Computed values

According to PBEsol+SOC, In₃Co₄Y₂ in P-3m1 has a density of states within about 0.2 eV of the Fermi energy of 0.442 states/eV per atom, a largest atomic spin magnetic moment of 1.063 μ_B and a maximum absolute site-resolved orbital moment m_orb of 0.063 μ_B.

At the DFT-PBEsol level, Ga₃InCo₂Y₄ in Cm (+1.5% uniaxial deformation along [010]) shows a density of states within about 0.2 eV of the Fermi energy of 0.773 states/eV per atom, a strain energy of 0.497 meV/atom and a uniaxial stress (+ tensile, − compressive) of 0.364 GPa.

At the WC level, AgPd₅P in P4/mmm shows a density of states within about 0.2 eV of the Fermi energy of 0.458 states/eV per atom.

According to hybrid DFT (HSE06), Al₄Fe₃Ru in P4/mmm (remark: doubtful: it relaxed to a cell whose proportions differ from the given one's by over 8%) has a density of states within about 0.2 eV of the Fermi energy of 0.270 states/eV per atom, a spin polarisation of the electronic states near the Fermi level of -38.54 % and a largest atomic spin magnetic moment of 2.853 μ_B.

According to DFT-PBEsol, Heusler Au₂MnIn (with the lattice vectors of MgMnAu₂) has a density of states within about 0.2 eV of the Fermi energy of 0.381 states/eV per atom, a ⟨vF⟩ of 8.300 10⁵ m/s, a spin polarisation of the electronic states near the Fermi level of -24.37 % and a largest atomic spin magnetic moment of 3.689 μ_B.

According to SCAN, RuBe₄Ge in F-43m has a density of states within about 0.2 eV of the Fermi energy of 0.140 states/eV per atom.

At the AM05 level, TaAu3 in Pmmn (on the lattice of ZrAu3) shows a density of states within about 0.2 eV of the Fermi energy of 0.385 states/eV per atom.

According to MS1, TaTi in Pmmn has a density of states within about 0.2 eV of the Fermi energy of 1.351 states/eV per atom.

According to DFT (r2SCAN), GaMn₃ in Fm-3m (remark: not the ground state) has a density of states within about 0.2 eV of the Fermi energy of 0.959 states/eV per atom, a ⟨vF⟩ of 3.371 10⁵ m/s, a spin polarisation of the electronic states near the Fermi level of -60.76 % and a largest atomic spin magnetic moment of 3.811 μ_B. Measurements on GaMn3 (I4/mmm) find an ordered moment of 3 μB (powder, for Mn, neutron diffraction).

At the WC level, ZrVCrN₃ in P3m1 shows a density of states within about 0.2 eV of the Fermi energy of 0.449 states/eV per atom, a spin polarisation of the electronic states near the Fermi level of -8.02 % and a largest atomic spin magnetic moment of 2.027 μ_B.

At the optB88-vdW level, Mn₂La₃N₃P₂ in I4/mmm shows a density of states within about 0.2 eV of the Fermi energy of 0.314 states/eV per atom, a spin polarisation of the electronic states near the Fermi level of -15.63 % and a largest atomic spin magnetic moment of 1.648 μ_B.

According to N12, NiTi2Te4 in C2/m has a density of states within about 0.2 eV of the Fermi energy of 0.573 states/eV per atom.

According to rSCAN, Co₅Ta₃ in Cmmm has a density of states within about 0.2 eV of the Fermi energy of 0.878 states/eV per atom.

According to hybrid DFT (HSE06), rock salt InAs has a density of states within about 0.2 eV of the Fermi energy of 0.490 states/eV per atom, a ⟨vF⟩ of 8.850 10⁵ m/s, a VRH shear modulus G of 30.48 GPa, a VRH-averaged elastic modulus E of 80.18 GPa, a c12 of 34.20 GPa and a c44 of 19.40 GPa. In the lab, InAs (F-43m) shows a Young's modulus of 74 GPa. In the lab, InAs (zincblende, F-43m) shows a shear modulus of 31.4 GPa (isotropic polycrystal average).

At the DFT (LDA) level, L12 Pt3In in Pm-3m (-0.8% uniaxial strain along [110]) shows a density of states within about 0.2 eV of the Fermi energy of 0.730 states/eV per atom, a ⟨vF⟩ of 4.043 10⁵ m/s, a strain energy of 0.749 meV/atom and a uniaxial stress (+ tensile, − compressive) of -1.992 GPa.

According to TM, CrPd2Rh in P4/mmm has a density of states within about 0.2 eV of the Fermi energy of 1.421 states/eV per atom, a ⟨vF⟩ of 2.853 10⁵ m/s, a spin polarisation of the electronic states near the Fermi level of 34.92 % and a largest atomic spin magnetic moment of 2.811 μ_B.

At the OFR2 level, SnSe₃ in P4/nmm shows a density of states within about 0.2 eV of the Fermi energy of 0.340 states/eV per atom.

At the DFT-PBEsol level, CuCaSb in P6₃/mmc shows a density of states within about 0.2 eV of the Fermi energy of 0.164 states/eV per atom.

At the DFT (LDA) level, Cu₂Ag₃Co₂ in C2/m shows a density of states within about 0.2 eV of the Fermi energy of 1.031 states/eV per atom, a spin polarisation of the electronic states near the Fermi level of -71.00 % and a largest atomic spin magnetic moment of 1.598 μ_B.

At the r2SCAN+SOC level, AlTaK₂O₆ in Fm-3m (-1.5% uniaxial deformation along [001]) shows a density of states within about 0.2 eV of the Fermi energy of 0.584 states/eV per atom, a strain energy of 2.267 meV/atom and a uniaxial stress (+ tensile, − compressive) of -4.205 GPa.

According to vdW-DF-cx, ZnZr₄Hf in P4/mmm (-0.75% biaxial strain parallel to (100)) has a density of states within about 0.2 eV of the Fermi energy of 1.308 states/eV per atom.

At the PBEsol+U level, Ti₂Sr₂Sb₂OF₂ in I4/mmm ((001) in-plane biaxial strain of +2.25%, no out-of-plane cell relaxation) shows a density of states within about 0.2 eV of the Fermi energy of 0.403 states/eV per atom.

At the DFT-PBEsol level, Sc₄AsTeSeS in P2/m (remark: doubtful) shows a density of states within about 0.2 eV of the Fermi energy of 0.478 states/eV per atom.

At the DFT (r2SCAN) level, IrNi₅ in P4/mmm shows a density of states within about 0.2 eV of the Fermi energy of 1.315 states/eV per atom, a spin polarisation of the electronic states near the Fermi level of -57.41 % and a largest atomic spin magnetic moment of 0.778 μ_B.

At the MS1 level, MoBaSe₃ in P6₃/mmc shows a density of states within about 0.2 eV of the Fermi energy of 0.392 states/eV per atom, a spin polarisation of the electronic states near the Fermi level of 65.98 % and a largest atomic spin magnetic moment of 1.369 μ_B.

According to rSCAN, Hf2TlC in P63/mmc has a density of states within about 0.2 eV of the Fermi energy of 0.232 states/eV per atom.

According to MS-PBEl, Ir₂TiB₄ in Immm has a density of states within about 0.2 eV of the Fermi energy of 0.295 states/eV per atom.

According to DFT (LDA), Al₃Ag₃Co₂ in P4/mmm (at a pressure of 7.5 GPa) has a density of states within about 0.2 eV of the Fermi energy of 0.526 states/eV per atom, a spin polarisation of the electronic states near the Fermi level of 3.47 % and a largest atomic spin magnetic moment of 0.193 μ_B.

At the optB86b-vdW level, Ca3CoC4 in C2/m shows a density of states within about 0.2 eV of the Fermi energy of 0.316 states/eV per atom.

According to DFT (r2SCAN), AuRuTi₄ in P4/mmm has a density of states within about 0.2 eV of the Fermi energy of 0.560 states/eV per atom.

According to DFT-PBEsol, NiFeAs in P-62m (120° magnetically ordered state) has a density of states within about 0.2 eV of the Fermi energy of 0.750 states/eV per atom, a largest atomic spin magnetic moment of 1.888 μ_B and an energy relative to the FM-initialized state of 21.06 meV per Fe atom.

According to r2SCAN+rVV10, ReNb₈ in I4/mmm (at a pressure of 8 GPa) has a density of states within about 0.2 eV of the Fermi energy of 1.022 states/eV per atom.